Calculated properties

Mg$_4$IrPtAl$_2$ (No. 187), under 2 GPa pressure by PET-OMAD-S (machine-learned potential) -> atomic volume 17.1 Å³/atom
Sc$_3$NiGa$_3$Ge$_2$ (No. 189) by r²SCAN -> elastic stiffness constant C$_{33}$ 195.9 GPa, elastic stiffness constant C$_{44}$ 83.34 GPa, Poisson's ratio ν$_H$ in the Hill approximation 0.267, polycrystalline longitudinal elastic wave velocity v$_l$ 5.385 km/s, isotropic aggregate V$_S$ 3.035 km/s, elastic Debye temperature θ$_D$ 392.8 K
InGa$_7$Te$_3$Se$_5$ (No. 156), +3% (0001) biaxial strain, out-of-plane dimension fixed by HSE06+D3 -> theoretical bandgap 0.75 eV
TaVNi$_{12}$Ga$_2$ (No. 139) by r²SCAN -> enthalpy of formation -0.31 eV atom⁻¹
Hf8Zn (I4/mmm) by r²SCAN -> a-axis lattice constant 9.419 angstrom, cell length c 4.319 angstrom, ρ$_{calc}$ 12.94 g cm⁻³, mean nearest-neighbour (NN) spacing 3.094 angstrom, shortest center-to-vertex distance in the Zn coordination polyhedron 3.091 angstrom, maximum distance from Zn to its first-shell neighbors 3.140 angstrom
L12 TiPd3 (Pm-3m), -3.6% uniaxial strain along [111] by HSE12s -> mean density of states in a window of roughly ±0.2 eV centred on E$_F$ 0.252 states/eV per atom, average v$_F$ 5.266 10⁵ m/s
RbKSrCr2O8 (R3m), +1.5% biaxial strain in the (0001) plane by r²SCAN -> atomic volume 15.8 Å³/atom
Ba$_4$Ge$_3$O$_{10}$ (No. 139), same cell size and shape as Ba$_4$Sn$_3$O$_{10}$ by GGA-PBEsol -> mean density of states in a window of roughly ±0.4 eV centred on E$_F$ 0.298 states/eV per atom
Zr$_3$Au$_5$ (No. 123) by r²SCAN -> enthalpy of formation -0.62 eV atom⁻¹
S (sulfur) (No. 139) by r2SCAN+D3(BJ)-ATM -> atomic volume 22.2 Å³/atom [measured: S (Fddd): volume = 26.15 Å³/atom (293 K, diffraction)]
UHg$_2$ (No. 191) by DFT-LDA (remark: without LO-TO splitting) -> top zone-centre optical mode 124 1/cm
Co$_2$Ni$_2$GaSb (No. 187) by GGA-PBEsol -> atomic volume 12.3 Å³/atom
InAl$_4$BAs$_6$ (No. 156) by GGA-PBEsol -> elastic stiffness constant C$_{44}$ 33.90 GPa, Poisson's ratio ν$_H$ in the Hill approximation 0.282, H$_V$ (empirical estimate) 5.606 GPa, polycrystalline longitudinal elastic wave velocity v$_l$ 5.363 km/s, isotropic aggregate V$_S$ 2.956 km/s, elastic Debye temperature θ$_D$ 348.7 K
Bi2RuAlO6 (R-3) by GGA-PBEsol -> atomic volume 11.5 Å³/atom
Lu$_3$IrO (No. 167) by SevenNet-0 (machine-learned potential) (remark: without LO-TO splitting) -> top zone-centre optical mode 283 1/cm
Mo$_2$VSe$_4$Te$_2$ (No. 156) by PBEsol+DMFT -> theoretical bandgap 0.00 eV
Ag2B2S3Se (P1), P1 order with 42% unlike pairs by PET-OMat-S+D3(BJ) (machine-learned potential) -> atomic volume 16.4 Å³/atom
Y2Ir6Al (C2/m) by MACE-MPA-0 (machine-learned potential) (remark: without LO-TO splitting) -> top zone-centre optical mode 338 1/cm
Nb3Si5C8 (P3m1), at 2 GPa by r²SCAN -> atomic volume 11.7 Å³/atom
Y$_2$Ni$_2$CGe$_2$ (No. 12), under 4 GPa pressure by GGA-PBEsol -> mean density of states in a window of roughly ±0.2 eV centred on E$_F$ 0.707 states/eV per atom
KNaSr2Cl6 (R3), +1.5% uniaxial strain along [11-20] by HSEsol -> theoretical bandgap 6.49 eV
TaNbIr$_6$ (No. 187) by r²SCAN -> mean density of states in a window of roughly ±0.2 eV centred on E$_F$ 0.323 states/eV per atom
AgGa$_2$PSe$_2$ (No. 119) by PET-OMAD-S (machine-learned potential) -> atomic volume 22.8 Å³/atom
Ti$_8$AsP$_3$Sb$_4$ (No. 139) by MACE-MPA-0 (machine-learned potential) -> enthalpy of formation -0.57 eV atom⁻¹
PbZrO$_3$ (lead zirconate) (No. 38) by EV93 -> conduction-band effective mass 0.38 m_e
Re$_3$Pt$_5$ (No. 65) by SevenNet-0 (machine-learned potential) -> elastic Debye temperature θ$_D$ 196.5 K
Ag$_3$AlF$_8$ (No. 21), uniaxially strained by -1% along [100] by GGA-PBEsol -> mean density of states in a window of roughly ±0.4 eV centred on E$_F$ 0.515 states/eV per atom, energy difference ΔE with respect to the unstrained lattice 0.267 meV atom⁻¹, tension-positive uniaxial stress -0.275 GPa
Nb$_6$C$_5$N (No. 162) by PET-OMAD-S (machine-learned potential) -> bulk elastic modulus 287 GPa
KInS$_2$ (No. 33), +2% (100) biaxial strain, out-of-plane dimension fixed by GGA-PBEsol -> energy difference ΔE with respect to the unstrained lattice 4.806 meV atom⁻¹, mean in-plane stress σ$_∥$ (positive = tensile) 1.373 GPa
CrNiF6 (R-3), -3% biaxial strain in the (0001) plane by r2SCAN+rVV10 -> total magnetic moment per atom 0.00 μ_B/atom
LaNiO$_6$Br (No. 149) by HSE (remark: not the ground state; doubtful: two programs disagree under PBEsol) -> theoretical bandgap 3.01 eV
HgIn$_4$As$_4$Se (No. 160) by PET-OMat-S+D3(BJ) (machine-learned potential) -> softest optical mode frequency at q = 0 (negative if unstable) 20.71 1/cm